PbSiGe2 (P-4m2) / PBEsol / electronic DOS in a window of about ±0.2 eV centered on the Fermi energy: 0.115 states/eV per atom
orthorhombic InBi2N3 (Immm) / LDA (VWN) / electronic DOS in a window of about ±0.2 eV centered on the Fermi energy: 0.091 states/eV per atom
orthorhombic RuWO4 (Cmmm) / PBEsol / electronic DOS in a window of about ±0.2 eV centered on the Fermi energy: 0.482 states/eV per atom
B2 cobalt monoaluminide (Pm-3m), uniaxial [111] strain of +4.5%, laterally clamped / r2SCAN / electronic DOS in a window of about ±0.2 eV centered on the Fermi energy: 0.407 states/eV per atom / average Fermi velocity: 3.155 10⁵ m/s
hexagonal WSiC2 (P63mc) / LDA / electronic DOS in a window of about ±0.2 eV centered on the Fermi energy: 0.364 states/eV per atom
hexagonal ordered PdSe0.5Te0.5 (P-6m2) / LDA / electronic DOS in a window of about ±0.2 eV centered on the Fermi energy: 0.550 states/eV per atom
CdI2-type palladium ditelluride, external pressure of 1.5 GPa / PBE / electronic DOS in a window of about ±0.2 eV centered on the Fermi energy: 0.493 states/eV per atom / average Fermi velocity: 6.539 10⁵ m/s / directionally averaged bare plasma frequency: 5.614 eV / Drude ħω_p (ab-plane component): 5.781 eV / intraband plasma frequency ω_p (E ∥ c): 5.263 eV / direction-averaged ρλ: 12.96 10⁻¹⁶ Ω m²; vs expt.: PdTe2 (P-3m1) at ambient pressure: plasma energy = 4.5 eV (in the basal plane, 10 K, infrared reflectivity); PdTe2 (P-3m1): plasma energy = 4.5 eV (roughly, in the basal plane, at a low temperature, from the optical conductivity's spectral weight, on a single crystal)
monoclinic Cu2Co3 (C2/m), +1.6% (100) biaxial strain / PBE / electronic DOS in a window of about ±0.2 eV centered on the Fermi energy: 1.007 states/eV per atom / spin polarization P close to the Fermi level: -68.73 % / largest atomic spin magnetic moment: 1.620 Bohr magnetons
tetragonal Ge2ZrSiN4 (I-4) / PBE / electronic DOS in a window of about ±0.2 eV centered on the Fermi energy: 0.154 states/eV per atom
rhombohedral AlFeLa2O6 (R-3), ε_biax = +1.6% in the (0001) plane, all other strains zero / PBEsol (remark: doubtful: the run may have ended in a false, metastable or unconverged electronic or spin state) / electronic DOS in a window of about ±0.2 eV centered on the Fermi energy: 0.532 states/eV per atom / spin polarization P close to the Fermi level: -99.99 % / largest atomic spin magnetic moment: 0.889 Bohr magnetons / strain-induced change in total energy: 7.276 meV/atom
tetragonal GaMnCu2Se4 (I-4), uniaxial [001] strain of +1%, laterally clamped / LDA / electronic DOS in a window of about ±0.2 eV centered on the Fermi energy: 0.314 states/eV per atom / spin polarization P close to the Fermi level: 99.84 % / largest atomic spin magnetic moment: 4.229 Bohr magnetons
hexagonal ordered Ga0.5In0.5N (P-6m2) / PBE (remark: doubtful) / electronic DOS in a window of about ±0.2 eV centered on the Fermi energy: 0.013 states/eV per atom
tetragonal SnCdO2 (P4/nmm), external pressure of 3 GPa / PBE / electronic DOS in a window of about ±0.2 eV centered on the Fermi energy: 0.198 states/eV per atom
rhombohedral AgNiAl2 (R3m) / r2SCAN / electronic DOS in a window of about ±0.2 eV centered on the Fermi energy: 0.416 states/eV per atom / average Fermi velocity: 5.870 10⁵ m/s
tetragonal titanium(I) fluoride (P42/mmc), external pressure of 10 GPa / PBEsol / electronic DOS in a window of about ±0.2 eV centered on the Fermi energy: 1.010 states/eV per atom / average Fermi velocity: 2.680 10⁵ m/s
cubic SnPdMgLi (F-43m) / PBE / electronic DOS in a window of about ±0.2 eV centered on the Fermi energy: 0.278 states/eV per atom / average Fermi velocity: 9.583 10⁵ m/s / Hill-averaged shear modulus G_H: 37.82 GPa / Young's modulus (Voigt–Reuss–Hill average): 97.11 GPa / C11: 97.79 GPa / C12: 63.37 GPa
CsCl-type LaAg (Pm-3m), +1% (001) biaxial strain / PBEsol / electronic DOS in a window of about ±0.2 eV centered on the Fermi energy: 1.073 states/eV per atom / average Fermi velocity: 4.468 10⁵ m/s
HfTaNb2C4 (Cmmm), at 3 GPa / PBEsol / electronic DOS in a window of about ±0.2 eV centered on the Fermi energy: 0.328 states/eV per atom
cubic ScMg (Pm-3m), with the lattice vectors of MgEr / PBEsol+U / electronic DOS in a window of about ±0.2 eV centered on the Fermi energy: 1.315 states/eV per atom / average Fermi velocity: 3.068 10⁵ m/s
orthorhombic Mo2W2TiHf (Imm2), -1% (001) biaxial strain / AM05 / electronic DOS in a window of about ±0.2 eV centered on the Fermi energy: 0.485 states/eV per atom
C15 Ir2Y (Fd-3m), -0.5% (001) biaxial strain / PBE / electronic DOS in a window of about ±0.2 eV centered on the Fermi energy: 0.602 states/eV per atom
trigonal SnSeTe (P3m1) / LDA (VWN) / electronic DOS in a window of about ±0.2 eV centered on the Fermi energy: 0.562 states/eV per atom / average Fermi velocity: 7.367 10⁵ m/s
monoclinic rhodium monosilicide (P21/c) / TPSS (remark: doubtful: the average over energy may be far from the value at the Fermi level itself, and can even change the other way) / electronic DOS in a window of about ±0.2 eV centered on the Fermi energy: 0.095 states/eV per atom
TiWSe3Te, atomically thin sheet, biaxial strain ε_∥ = +0.75% / revPBE / electronic DOS in a window of about ±0.2 eV centered on the Fermi energy: 0.554 states/eV per atom
hexagonal yttrium disilicide / LDA+SOC / electronic DOS in a window of about ±0.2 eV centered on the Fermi energy: 0.579 states/eV per atom / average Fermi velocity: 6.959 10⁵ m/s
orthorhombic CuNiSi2 (Pmn21) / LDA / electronic DOS in a window of about ±0.2 eV centered on the Fermi energy: 0.397 states/eV per atom
hexagonal Pd5La (P6/mmm) / PBEsol / electronic DOS in a window of about ±0.2 eV centered on the Fermi energy: 0.829 states/eV per atom
B2 AuMg (Pm-3m) / r2SCAN / electronic DOS in a window of about ±0.2 eV centered on the Fermi energy: 0.258 states/eV per atom / average Fermi velocity: 13.66 10⁵ m/s
trigonal AlBP2 (P-3m1) / PBEsol+D3(BJ) / electronic DOS in a window of about ±0.2 eV centered on the Fermi energy: 0.315 states/eV per atom
monoclinic FeKSSe (Cc), +2.4% (001) biaxial strain / PBE (remark: not the ground state) / electronic DOS in a window of about ±0.2 eV centered on the Fermi energy: 0.523 states/eV per atom / spin polarization P close to the Fermi level: 50.59 % / largest atomic spin magnetic moment: 2.213 Bohr magnetons / strain-induced change in total energy: 2.559 meV/atom / mean in-plane stress (negative in compression): 0.647 GPa
VHfTaSe6 (P3m1), +3% biaxial strain in the (0001) plane, other dimensions held / PBE+D3(BJ) / electronic DOS in a window of about ±0.2 eV centered on the Fermi energy: 0.471 states/eV per atom / spin polarization P close to the Fermi level: 42.06 % / largest atomic spin magnetic moment: 1.271 Bohr magnetons / strain-induced change in total energy: 16.11 meV/atom / mean in-plane stress (negative in compression): 3.906 GPa
monoclinic Al2Ni3Ti3 (Pm) / LDA / electronic DOS in a window of about ±0.2 eV centered on the Fermi energy: 0.879 states/eV per atom